First-principles data

K2Na3Ag3Se4 (Cm), +1% biaxial strain in the (001) plane by GGA-PBE (remark: doubtful) => hole mass (harmonic mean over directions) 0.836 m_e
BaTaO₃ (#221), lattice parameters set to BaPaO₃ values by MACE-MPA-0 (machine-learned potential) => bulk modulus 41 GPa
Sr₂SnGeF₈ (#99) by r2SCAN+rVV10 => volume 14.7 Å³/atom
CoAgSi2 (Pmn21) by GGA-PBE => density 6.495 g/cm³, mean distance to the nearest neighbour 2.365 Å, mean distance from the Ag site to its 10 nearest neighbours 2.699 Å
Hf₂ZrS₆ (#12), (001) biaxial strain, ε = +1.5% by PBE+D3(BJ) (remark: doubtful) => mean electron effective mass 0.66 m_e
YGaAlN3 (Imm2) by GGA-PBEsol => hole mass (harmonic mean over directions) 0.407 m_e
cubic perovskite SrRuO₃, at p = 5 GPa by GGA-PBE => largest spin moment on one atom 1.049 μB; vs measured: SrRuO3 (Pnma) at ambient pressure: ordered moment = 1.4 μB (for Ru, neutron powder diffraction)
MgGeP₂ (#33) by r2SCAN meta-GGA => volume 22.1 Å³/atom
TaNbN (#8), (001) biaxial strain, ε = +1.6% by GGA-PBEsol => longest distance from Ta to its first shell of neighbours 2.159 Å, strain normal to the (001) plane -1.380 %
Mg₂Ge₂N₃Cl₃ (#146), (101̄0) biaxial strain, ε = +1.2% by SevenNet-0 (machine-learned potential) => volume 15.8 Å³/atom
NbSSe, isolated sheet, uniaxial strain ε_yy = +1.5%, y in-plane and ⊥ shortest lattice vector by RPBE+SOC (remark: doubtful) => work function 5.54 eV
LuYZrTa (Pmm2) by PW91 => density of states within about 0.2 eV of the Fermi level 1.067 states/eV per atom, mean Fermi velocity 2.405 10⁵ m/s
Pb₂ZrTiO₆ (#25), +2% equibiaxial strain in (010), other strain components zero by PET-OMAD-S+D3(BJ) (machine-learned potential) => energy relative to the unstrained cell 8.584 meV/atom, mean in-plane stress, positive in tension 4.859 GPa
Al₅PAsSb₃ (#160) by r2SCAN meta-GGA => mean electron effective mass 0.17 m_e
Sn2Re2S7Se (P3m1) by PBE+D3(BJ) => density of states within about 0.4 eV of the Fermi level 0.348 states/eV per atom
CaZn2P2 (P-3m1), -0.75% biaxial strain in the (11-20) plane by PET-OMAD-S+D3(BJ) (machine-learned potential) => volume 17.5 Å³/atom; vs measured: unstrained CaZn2P2 (P-3m1): volume = 19.31 Å³/atom (diffraction)
Pd₂GeSi (#4), (001) biaxial strain, ε = +2.4% by SCAN => density of states within about 0.2 eV of the Fermi level 0.322 states/eV per atom
SrBrI, isolated sheet by GGA-PBE (remark: doubtful) => ionization energy 6.71 eV
SnMgO2 (P4mm) by DFT-LDA => volume 16.7 Å³/atom
TlYS2 (R-3m) by GLLB-SC => hole mass (harmonic mean over directions) 0.390 m_e
TaWCrP₃ (#156), lattice parameters set to TaWMoP₃ values by GGA-PBE => theoretical band gap 0.00 eV
Zn₅Ge₃O₈ (#8), at p = 1 GPa by rev-vdW-DF2 (remark: doubtful: the gap is so narrow that the bands may be inverted) => mean electron effective mass 0.20 m_e
NaLiTaNbO₆ (#146), (0001) biaxial strain, ε = -0.8% by GGA-PBE => strain normal to the (0001) plane 0.487 %
Sr₃HfTi₂O₉ (#123), at p = 16 GPa by GGA-PBE => change in volume -7.840 %